{"compound": "delta′-NTi₂", "system": "Ag atom occupying a Ti lattice site (AgTi), 1 in every 20 substituted", "method": "DFT-PBEsol", "density of states within about 0.4 eV of the Fermi level [states/eV per atom]": 0.542}
{"compound": "InNb₂Rh₂Sb", "space_group": "I4̄2d, no. 122", "method": "DFT-r2SCAN", "lattice constant a [Å]": 6.162, "lattice constant c [Å]": 12.35, "density [g/cm³]": 8.900, "mean distance to the nearest neighbour [Å]": 2.656, "shortest distance between two atoms [Å]": 2.637}
{"compound": "(010)-oriented N₆ScY₂Zr₃ surface", "space_group": "C2/m, no. 12", "system": "4.9 Å thick film", "method": "DFT (LDA)", "work function [eV]": 3.01}
{"compound": "(110)-oriented ordered PdIn₀.₇₅Al₀.₂₅ surface", "space_group": "P4/mmm, no. 123", "system": "4.4 Å thick film", "method": "SevenNet-0 (machine-learned potential)", "surface energy [J/m2]": 0.81}
{"compound": "O₂Pb", "system": "(110)-oriented film, ~9 Å thick", "method": "DFT-PBEsol", "lattice constant a [Å]": 5.041, "lattice constant b [Å]": 7.978, "mean distance to the nearest neighbour [Å]": 2.111, "height between the outermost atoms [Å]": 8.783}
{"compound": "(112̄0)-oriented CuGePS surface", "space_group": "R3m, no. 160", "system": "5.6 Å thick film", "method": "r2SCAN+rVV10+SOC", "density of states within about 0.2 eV of the Fermi level [states/eV per atom]": 0.343}
{"compound": "(100)-oriented Ca₂Mg₅Y surface", "space_group": "I4/mmm, no. 139", "system": "13.3 Å thick film", "method": "MGGAC", "work function [eV]": 3.29}
{"compound": "TiAl5", "space_group": "Cmmm", "system": "neutral Al vacancy (site 1 of 3), 36-atom cell", "method": "DFT-PBEsol", "density of states within about 0.4 eV of the Fermi level [states/eV per atom]": 0.569}
{"compound": "Bi₄S₇Sn", "space_group": "P3̄m1, no. 164", "system": "P atom occupying a S lattice site (PS) (site 2 of 4), 1 in every 21 substituted", "method": "rVV10", "remark": "doubtful", "net spin moment of the cell [μB]": 0.331, "largest spin moment on one atom [μB]": 0.046}
{"compound": "S₃Ti", "space_group": "P2₁/m, no. 11", "system": "Al atom occupying a S lattice site (AlS) (site 2 of 3), 1 in every 24 substituted", "method": "DFT (LDA)", "remark": "doubtful", "net spin moment of the cell [μB]": 0.046, "largest spin moment on one atom [μB]": 0.009}
{"compound": "GaSiO3", "space_group": "P-31m", "method": "DFT-HSE06", "volume [Å³/atom]": 11.4}
{"compound": "LaVNiP2", "space_group": "I-4m2", "method": "DFT-r2SCAN", "volume [Å³/atom]": 17.4}
{"compound": "Gd₃O₇Sb", "space_group": "Cmcm, no. 63", "system": "H atom occupying an O lattice site (HO) (site 1 of 4), 1 in every 28 substituted", "method": "DFT-PBEsol", "remark": "doubtful", "net spin moment of the cell [μB]": 83.22, "largest spin moment on one atom [μB]": 6.827}
{"compound": "(110)-oriented Pb₆S₅Te surface", "space_group": "P2/m, no. 10", "system": "7.3 Å thick film", "method": "DFT-PBEsol", "ionization energy [eV]": 5.12}
{"compound": "Al₄AsGa₂N₅", "space_group": "Cm, no. 8", "system": "neutral Al on the Ga site (AlGa) (next to 4 N), 24-atom cell, chemical potentials of the pure elements", "method": "DFT-PBEsol", "formation energy [eV]": -1.61}
{"compound": "AlTi₂", "space_group": "P6̄2m, no. 189", "method": "DFT-HSE06", "remark": "doubtful: it includes the strain energy of another functional's geometry", "formation energy [eV/atom]": -0.29}
{"compound": "UPS", "space_group": "P4/nmm", "method": "PBEsol+D4", "computed band gap [eV]": 0.00, "experimental value": "band gap 0 eV (metallic, no gap)"}
{"compound": "NbS₂", "space_group": "R3m, no. 160", "system": "2D slab, 2 layers thick", "method": "DFT-PBEsol", "density of states within about 0.2 eV of the Fermi level [states/eV per atom]": 0.625}
{"compound": "Cu₂PdPt₈", "space_group": "P1̄, no. 2", "system": "neutral interstitial B (Bᵢ), 33-atom cell, chemical potentials of the pure elements", "method": "vdW-DF3-opt1", "remark": "doubtful: it includes the strain energy of another functional's geometry", "formation energy [eV]": -0.32}
{"compound": "Zr5Fe4Rh", "space_group": "P4/mmm", "system": "(101) surface, 12.4 Å film", "method": "DFT-r2SCAN", "remark": "doubtful: it includes the strain energy of another functional's geometry", "surface energy [J/m2]": 2.17}
{"compound": "P₂Pd₂Zr", "space_group": "P3̄m1, no. 164", "system": "neutral P on the Pd site (PPd), 30-atom supercell", "method": "vdW-DF2", "density of states within about 0.4 eV of the Fermi level [states/eV per atom]": 0.490}
{"compound": "Co8Ge3Si5", "space_group": "R3", "method": "SG4", "computed gap between filled and empty levels [eV]": 0.000}
{"compound": "As₅Bi₃Te₆", "space_group": "Pm, no. 6", "method": "DFT-r2SCAN", "lattice constant a [Å]": 7.222, "lattice constant b [Å]": 4.184, "lattice constant c [Å]": 14.36, "density [g/cm³]": 6.887, "mean distance to the nearest neighbour [Å]": 2.779, "β of the conventional cell [°]": 100.9}
{"compound": "Cd₄GeO₈Si", "space_group": "P2/m, no. 10", "system": "neutral O vacancy (VO) (next to 1 Si), 28-atom supercell", "method": "DFT-HSE06", "computed widest gap near the Fermi level [eV]": 1.126, "computed gap between filled and empty levels [eV]": 0.632}
{"compound": "Bi₄GeS₇", "space_group": "Cm, no. 8", "system": "neutral Ge on the S site (GeS) (site 5 of 7), 36-atom supercell", "method": "DFT-HSE06", "computed gap between filled and empty levels [eV]": 0.000}
{"compound": "(112̄0)-oriented C₂SiTi surface", "space_group": "P3m1, no. 156", "system": "6.5 Å thick film", "method": "WC", "ionization energy [eV]": 3.93}
{"compound": "ZnBi2O4", "space_group": "C2/m", "system": "(010) surface, 5.1 Å film", "method": "HSE12s+SOC", "ionization energy [eV]": 5.89}
{"compound": "(112̄0)-oriented CdPbS₃Sn surface", "space_group": "P3m1, no. 156", "system": "8.1 Å thick film", "method": "r2SCAN+rVV10", "electron affinity [eV]": 3.26}
{"compound": "GeO₇SiY₂", "space_group": "P4₃, no. 78", "method": "DFT-r2SCAN", "formation energy [eV/atom]": -3.18}
{"compound": "PbMn2Cl6", "space_group": "P-31m", "system": "(11-20) surface, 9.7 Å film", "method": "r2SCAN+rVV10", "computed band gap [eV]": 2.82}
{"compound": "Ni₁₀TaTi", "space_group": "C2/m, no. 12", "method": "SevenNet-0 (machine-learned potential)", "transverse speed of sound in a polycrystal [km/s]": 2.646, "elastic Debye temperature [K]": 392.7}
{"compound": "(112̄0)-oriented CMgN₂ surface", "space_group": "P6₃/mmc, no. 194", "system": "4.9 Å thick film", "method": "DFT-PBEsol", "electron affinity [eV]": 2.17}